Benchmark for Lu2BiO2 (I4/mmm)

### Lattice constant c
| source | value | notes |
|---|---|---|
| r2SCAN | 13.22 Å | calculated |
| experiment | 13.056 Å | ThCr2Si2 type, polycrystal, near-ideal composition, 99.3 mol% pure, powder XRD Rietveld |

### Band gap
| source | value | notes |
|---|---|---|
| HSE06 | 0.00 eV | calculated |
| HSEsol | 0.00 eV | calculated |
| LDA | 0.00 eV | calculated |
| r2SCAN | 0.00 eV | calculated |
| r²SCAN+D3(BJ)-ATM | 0.00 eV | calculated |
| PBEsol | 0.00 eV | calculated |
| SOGGA | 0.00 eV | calculated |
| MS-PBEl | 0.00 eV | calculated |
| mBEEF | 0.00 eV | calculated |
| WC | 0.00 eV | calculated |
| rMS-RPBEl | 0.00 eV | calculated |
| LAK | 0.00 eV | calculated |
| r²SCAN+rVV10 | 0.00 eV | calculated |
| experiment | 0 eV | ThCr2Si2 type, a metal, no gap |

### Lattice constant a
| source | value | notes |
|---|---|---|
| r2SCAN | 3.791 Å | calculated |
| experiment | 3.806 Å | ThCr2Si2 type, polycrystal, oxygen-deficient, nominal Lu2O0.7Bi2.0, powder XRD Rietveld |
| experiment | 3.808 Å | ThCr2Si2 type, polycrystal, near-ideal composition, 99.3 mol% pure, powder XRD Rietveld |
| experiment | 3.808 Å | powder |